Computed values

* tetragonal rubidium manganese fluoride Rb3Mn2F7 [I4/mmm, tetragonal]: r2SCAN+U highest magnetic moment on any atom 4.24 μB, saturation magnetization 0.00 T, energy gain of the FM state over the most stable alternative spin configuration -24 meV per magnetic atom
* orthorhombic yttrium vanadium oxide YVO3 [Pnma, orthorhombic]: r2SCANh highest magnetic moment on any atom 1.52 μB [measured: ordered moment 1.72 μB (low-temperature perovskite phase (below 75 K), single crystal, for V, neutron diffraction magnetic refinement)]
* Ti6AuIn [Pm-3]: r2SCAN highest magnetic moment on any atom 0.46 μB, saturation magnetization 0.00 T, magnitude of the spin polarization at the Fermi level 0.00 %, energy gain of the FM state over the most stable alternative spin configuration -10 meV per magnetic atom
* orthorhombic vanadium germanide V5Ge4 [Pnma, orthorhombic]: PBEsol (remark: the magnetic order is undecided) highest magnetic moment on any atom 0.27 μB, saturation magnetization 0.05 T, magnitude of the spin polarization at the Fermi level 22 %, energy gain of the FM state over the most stable alternative spin configuration 1 meV per magnetic atom